Calculations on orthorhombic BaAg2HfSe4 (No. 23) with rev-vdW-DF2 yield an E_form of -1.00 eV per atom.

With r²SCAN+D3(BJ)-ATM, we obtain for monoclinic Bi2Pd (No. 12) a density of states N(E) averaged over approximately EF ± 0.4 eV of 0.409 states/eV per atom.

Calculations on tetragonal LaScGa2 (No. 123) (-1% uniaxial strain along [001]) with HISS yield a density of states N(E) averaged over approximately EF ± 0.2 eV of 0.443 states/eV per atom and an average electron speed at the Fermi level of 5.252 10⁵ m/s.

With r²SCAN+D3(BJ)-ATM, we obtain for tetragonal Sc5Al3N8 (No. 99) a hole conductivity effective mass (directional harmonic mean) of 0.386 m0.

Calculations on BiSbTe2Br2 (Pm) with optB88-vdW yield a wavenumber of the lowest-lying optical phonon at the Brillouin zone centre (negative if imaginary) of 48.43 cm^-1.

Calculations on tetragonal TaF4 (No. 139) (-2% biaxial strain in the (001) plane) with LDA yield a density of states N(E) averaged over approximately EF ± 0.2 eV of 0.518 states/eV per atom, an E(ε) − E(0) of 14.94 meV/atom and an avg. in-plane stress (+ = tension) of -9.456 GPa.

With GAM, we obtain for MgCd3SeTe3 (R3m) a C13 of 18.66 GPa, a C33 of 54.69 GPa, a C44 of 11.60 GPa, a Poisson's ratio (Hill) of 0.311, an isotropic aggregate VP of 3.196 km s⁻¹ and a S-wave velocity of the polycrystalline material of 1.674 km s⁻¹.

Calculations on monoclinic GeSn4C (No. 8) with PET-OMAD-S (machine-learned potential) yield an E_form of 0.39 eV per atom.

With PBEsol, we obtain for orthorhombic ZrGeO4 (No. 65) (-1.5% biaxial strain in the (001) plane) a total (electronic + ionic) dielectric constant of 23.9.

With PET-OMat-S (machine-learned potential), we obtain for CaCuGaAl2 (I4mm) an E_form of -0.38 eV per atom.

With MACE-MPA-0 (machine-learned potential), we obtain for tetragonal CaAg2GeSi (No. 107) (remark: without LO-TO splitting) an ω_max(Γ) of 329 cm^-1.

Calculations on trigonal InSn2Te3 (No. 164) with r²SCAN yield a density of states N(E) averaged over approximately EF ± 0.2 eV of 0.357 states/eV per atom, a Drude plasma energy ħω_p averaged over directions of 3.829 eV, an in-plane Drude plasma frequency of 3.696 eV, a c-axis unscreened plasma energy of 4.082 eV, a ρ × λ (directional average) of 26.81 10⁻¹⁶ Ω m² and a ρλ figure of merit for basal-plane transport of 27.76 10⁻¹⁶ Ω m².

With HSE06, we obtain for monoclinic PbSbO2I (No. 11) an E_form of -1.11 eV per atom.

Calculations on rhombohedral Ti2Se3 (No. 167) (-0.5% biaxial strain in the (0001) plane) with MACE-MPA-0 (machine-learned potential) yield a wavenumber of the lowest-lying optical phonon at the Brillouin zone centre (negative if imaginary) of 61.57 cm^-1.

Calculations on trigonal ZrNiCuAl (No. 164) with r²SCAN yield a phonon-induced electrical resistivity parallel to the basal plane at room temperature of 23.55 micro-ohm cm, a phonon-limited resistivity along the c axis at room temperature of 55.78 micro-ohm cm, a λ of 0.288 and a conduction-electron mean free path at room temperature of 6.151 nm.

Calculations on wurtz-stannite AgCd2GaS4 with HSE06 yield a computed energy gap of 2.22 eV. Measurements on it find a band gap of 2.28 eV (single crystal, 297 K, optical absorption edge).

With HSE06, we obtain for cubic Cr2Rh (No. 227) a compression modulus of 286 GPa.

Calculations on trigonal SrCa2As2 (No. 164) with LDA yield a computed energy gap of 1.39 eV.

Calculations on tetragonal PtS (No. 84) (+1.5% biaxial strain in the (001) plane, other dimensions held) with PBEsol yield a computed direct band gap of 0.262 eV. As measured, unstrained PtS (P42/mmc) has an optical gap of 0.8 eV (300 K, direct).

Calculations on tetragonal NbRh2Hg (No. 139) (-1% biaxial strain in the (001) plane) with HSE06 yield a computed energy gap of 0.00 eV.

With PET-MAD-S 1.6 (machine-learned potential), we obtain for Ru2Al3 (I4/mmm) (-4.5% biaxial strain in the (110) plane, other dimensions held) an E(ε) − E(0) of 82.80 meV/atom and an avg. in-plane stress (+ = tension) of -24.43 GPa.

With RPA@r²SCAN, we obtain for tetragonal RhZr2 (No. 140) (remark: doubtful: it includes the strain energy of another functional's geometry) an E_form of -0.54 eV per atom.

With PBEsol, we obtain for orthorhombic InAl4As4Sb (No. 44) a computed direct band gap of 0.842 eV.

With PBEsol, we obtain for Zr8LiPdAg2 (I4/mmm) a compression modulus of 107 GPa.

Calculations on cubic Cs2KMoBr6 (No. 225) with HSEsol yield a maximum site-projected spin moment of 2.366 μ_B.

Calculations on hexagonal SrNiP (No. 187) (on the lattice of SrPtP) with PBEsol (remark: doubtful) yield a maximum site-projected spin moment of 0.000 μ_B.

With BEEF-vdW, we obtain for trigonal NbWTiC3 (No. 156) a computed energy gap of 0.00 eV.

Calculations on orthorhombic Ta2O5 (No. 59) (on the lattice of V2O5) with PET-MAD-S 1.6+D3(BJ) (machine-learned potential) yield a wavenumber of the lowest-lying optical phonon at the Brillouin zone centre (negative if imaginary) of 44.55 cm^-1.

With PBEsol, we obtain for cubic RbNaTa2O6 (No. 225) a VRH shear modulus G of 125.4 GPa, a Hill Young's modulus EH of 312.4 GPa, a C11 of 451.6 GPa, a C12 of 80.44 GPa and a C44 of 96.06 GPa.

Calculations on trigonal HfVI6 (No. 162) with LDA (remark: not the ground state) yield an average volume per atom of 33.4 Å³/atom.

Calculations on tetragonal TaRu2Cu (No. 119) with PBEsol+SOC yield a density of states N(E) averaged over approximately EF ± 0.2 eV of 1.256 states/eV per atom.

With PET-OMat-S+D3(BJ) (machine-learned potential), we obtain for COSe (R3m) (on the lattice of COS) (remark: without LO-TO splitting) an ω_max(Γ) of 1980 cm^-1.